DFT results

When layered LiVO2 (space group R-3m) is calculated with PBE+D3, the V spin magnetic moment m_s is 1.15 Bohr magnetons.
When AlV4S8 (space group F-43m) is calculated with RPBE, the V spin magnetic moment m_s is 1.09 Bohr magnetons.
When BaV6O11 (space group P6_3/mmc) is calculated with optB88-vdW, the V spin magnetic moment m_s is 1.31 Bohr magnetons.
As measured, VMoO5 (P4/n) has an ordered moment of 0.41 μB (for V, 2 K, neutron powder diffraction). When VMoO5 (space group P4/n) is calculated with r2SCAN+rVV10, the V spin magnetic moment m_s is 0.62 Bohr magnetons.
When CdI2-type VCl2 (space group P-3m1) is calculated with BLYP (remark: it relaxed far from the starting structure), the V spin magnetic moment m_s is 2.42 Bohr magnetons.
When A15 V3Sn (space group Pm-3n) is calculated with HSE06, the V spin magnetic moment m_s is 2.00 Bohr magnetons.
We ran vdW-DF3-opt2 on Magnéli phase V4O7 and found that its V spin magnetic moment m_s is 1.24 Bohr magnetons.
We ran rVV10 on KV4O10 (space group Cmcm) and found that its V spin magnetic moment m_s is 0.20 Bohr magnetons.
We ran revPBE on Sr2(VO)3(SeO3)5 (space group Pnma) (remark: it relaxed far from the starting structure) and found that its V spin magnetic moment m_s is 0.67 Bohr magnetons.
When Rh2VSn (space group I4/mmm) is calculated with r²SCAN, the V spin magnetic moment m_s is 1.81 Bohr magnetons.
We ran SCAN on LaVI5O16 (space group P2_1/c) and found that its V spin magnetic moment m_s is 0.71 Bohr magnetons.
When VCl3 (space group R-3) is calculated with HSE06+D3, the V spin magnetic moment m_s is 1.73 Bohr magnetons.
When body-centered cubic V is calculated with RPBE, the V spin magnetic moment m_s is 0.00 Bohr magnetons.
We ran revPBE+D3 on Magnéli phase V5O9 and found that its V spin magnetic moment m_s is 1.22 Bohr magnetons.
Measurements on V2O3 (R-3c) find an ordered moment of 1.2 μB (for V). We ran r2SCAN+D4 on corundum-type V2O3 (space group R-3c) and found that its V spin magnetic moment m_s is 1.36 Bohr magnetons.
We ran r2SCAN+rVV10 on V2CAs MAX phase and found that its V spin magnetic moment m_s is 0.00 Bohr magnetons.